Simulation summary

At the PBEsol level, tetragonal bilayer strontium ruthenate (+1% biaxial strain in the (110) plane) (remark: doubtful) shows a volume of 12.9 Å³/atom. Experiment gives unstrained Sr3Ru2O7 (I4/mmm) a volume of 12.96 Å³/atom (diffraction).
At the PBEsol level, Ca2Pd2Ag (C2/c, no. 15) shows a formation energy of -0.56 eV/atom.
According to r²SCAN, WRh2Al (P4/mmm, no. 123) (+2% biaxial strain in the (100) plane) has a volume of 14.3 Å³/atom.
At the PBEsol level, Ni3PdPt4Ga4 (Cm, no. 8) (on the lattice of Ni3PdPt4Sn4) shows a theoretical band gap of 0.00 eV.
According to HSE06+BSE, GaNCl (C2/m, no. 12) has a binding energy of the lowest direct exciton of 0.635 eV, an energy of the lowest bright exciton of 3.214 eV and a refractive index at 589 nm with excitons of 2.268.
According to LDA, silver iron sulfide (P6_3/mmc, no. 194) has a net magnetic moment of 0.25 μB/atom.
At the HSE06+D3 level, SbCl5 (P21/c) shows a mean electron effective mass of 1.21 m_e.
According to PBEsol, MgAgInSe2S (P1, no. 1) (P1 order with 56% unlike pairs) has a mean electron effective mass of 0.10 m_e.